DFT results

| crystal | symmetry | case | functional | remark | volume per atom [Å³ per atom] | measured |
|---|---|---|---|---|---|---|
| GaPtSc2 | P4/mmm | - | r2SCAN meta-GGA | - | 18.2 | - |
| FeCo | P-3m1 | - | HSE06 hybrid DFT | - | 11.8 | FeCo (Pm-3m): volume = 11.66 Å³/atom (diffraction) |
| Bi2PbGa | Fm-3m | - | AM05 | - | 27.6 | - |
| C8H18As2O4 | C2/m | under 2 GPa | HSE06+D3 | - | 9.3 | - |
| Al2Mg3Co6Si | Immm | under 3 GPa | HSEsol | - | 11.2 | - |
| In4NP2Sb | P3m1 | ordered P3m1 structure with 10% unlike-atom pairs | r2SCAN meta-GGA | - | 25.0 | - |
| Fe11Si | Cmmm | - | DFT (PBEsol) | - | 10.9 | - |
| Ru2Ge3 | R-3c | - | MACE-MPA-0 (machine-learned potential) | - | 16.9 | Ru2Ge3 (Pbcn): volume = 14.68 Å³/atom (diffraction) |
| P8SeS5 | C2/m | - | rev-vdW-DF2 | - | 18.8 | - |
| NbCoPb2O6 | Fm-3m | - | mBEEF | doubtful: the cells may be in different spin or electronic states, so their differences needn't come from the stated change | 12.0 | - |
| TiMn2CoO6 | R3 | - | HSE06 hybrid DFT | - | 10.2 | - |
| D022 VPt3 | I4/mmm | +0.75% biaxial strain in the (100) plane | DFT (PBEsol) | - | 14.5 | unstrained VPt3 (I4/mmm): volume = 14.58 Å³/atom (diffraction) |
| CdGePAs | P1 | - | PET-OMAD-S (machine-learned potential) | - | 23.5 | - |
| GaAu4Ca2Ge3 | P-4m2 | - | DFT (PBEsol) | - | 20.2 | - |
| AlWO4 | Pmmm | - | DFT (PBEsol) | - | 10.2 | AlWO4 (C2/m): volume = 9.78 Å³/atom (diffraction) |
| TiFePt2 | I4/mmm | - | HSE06 hybrid DFT | - | 14.6 | - |